Calculated properties

RbNi3Al8O17 [R3m] by PBE+U → cell parameter a 5.688 angstrom, lattice parameter c 35.05 angstrom
hexagonal KGaSiO₄ [P6₃, #173] by SCAN → effective mass of electrons 0.48 m₀
cubic NbAs (niobium arsenide) [Fm-3m, #225] by r2SCAN+rVV10 → DOS within ~0.2 eV of EF 0.859 states/eV per atom, ⟨vF⟩ 5.722 10⁵ m/s
Bi2Te3 [R-3m] by GW (G0W0 from PBEsol) → computed band-gap energy 0.5 eV; vs lab value: band gap 0.15 eV (rhombohedral tetradymite, spectroscopy)
HfVSe4 [Pc] by GGA-PBEsol → D_calc 7.156 g cm⁻³, avg. NN distance rNN 2.528 angstrom, cell parameter a 6.206 angstrom, lattice parameter b 6.327 angstrom, lattice parameter c 6.531 angstrom, conventional unit cell angle β 99.26 deg
Ga2Al3As3Sb2 [R3m], +1% biaxial strain in the (11-20) plane by GGA-PBEsol → cell parameter a 4.176 angstrom, lattice parameter c 51.44 angstrom, D_calc 4.453 g cm⁻³, avg. NN distance rNN 2.521 angstrom, min. As–1NN distance 2.472 angstrom, first-shell As bond distance (max.) 2.535 angstrom
CaSrHf2O6 [P4/mmm], at 5 GPa by MACE-MPA-0 (machine-learned potential) → cell volume per atom 14 Å³/atom
orthorhombic ordered Hf₀.₅Zr₀.₅MoN₂ [Pmm2, #25] by SevenNet-0 (machine-learned potential) → cell volume per atom 11 Å³/atom